Calculated properties

Ni3HgSbO8 (No. 166); HSEsol; volume 13.8 Å³/atom
InRu2Sb5 (No. 14); r2SCAN+rVV10; volume 23.3 Å³/atom
Co3Ta2Ge (No. 194); r²SCAN; volume 12.9 Å³/atom
AgFeO4Se (No. 14); r2SCAN+U+rVV10; volume 12.3 Å³/atom
BiCu2Pd (No. 1); r2SCAN+rVV10; volume 16.9 Å³/atom
Ni3ScH (No. 194); r²SCAN; volume 10.5 Å³/atom
strontium oxide (SrO) (No. 205); r²SCAN; volume 19.7 Å³/atom [experiment: SrO (Fm-3m): volume = 17.01 Å³/atom (diffraction)]
In5CuSr (No. 38), spin polarization neglected; r²SCAN; volume 25.6 Å³/atom
GeSiS (No. 63); r2SCAN+rVV10; volume 21.9 Å³/atom
CrAsS (No. 31); r²SCAN; volume 17.9 Å³/atom
Pd2Co7S8 (No. 160); r²SCAN; volume 15.1 Å³/atom
orthorhombic perovskite barium zirconium sulfide; HSEsol; volume 23.7 Å³/atom
BaFe2O4 (R-3m); r2SCAN+U; volume 15.5 Å³/atom [experiment: BaFe2O4 (Cmc21): volume = 15.47 Å³/atom (diffraction)]
NbNF2 (Pbca); r2SCAN+rVV10; volume 13.2 Å³/atom
ScSrO (No. 10); GGA-PBEsol; volume 25.4 Å³/atom
BaSr3Pt5 (Pbcm); r²SCAN; volume 25.7 Å³/atom
Tl5Au2Tc (No. 2); r²SCAN; volume 26.1 Å³/atom
SnLu6Ba6Rb8Te7O42 (No. 148); r²SCAN; volume 14.1 Å³/atom
HfSn2O6 (Pbcn); r2SCAN+rVV10; volume 11.9 Å³/atom
Sc2Ta3Ir5 (P4/mmm); r²SCAN; volume 16.1 Å³/atom
LiK3Ge2Si2 (No. 62); r²SCAN; volume 29.0 Å³/atom
RuSrSi (No. 129); r²SCAN; volume 25.5 Å³/atom
Nb3WC4 (Pmmn); GGA-PBEsol; volume 10.8 Å³/atom
IrBaO4 (No. 6); r²SCAN; volume 14.6 Å³/atom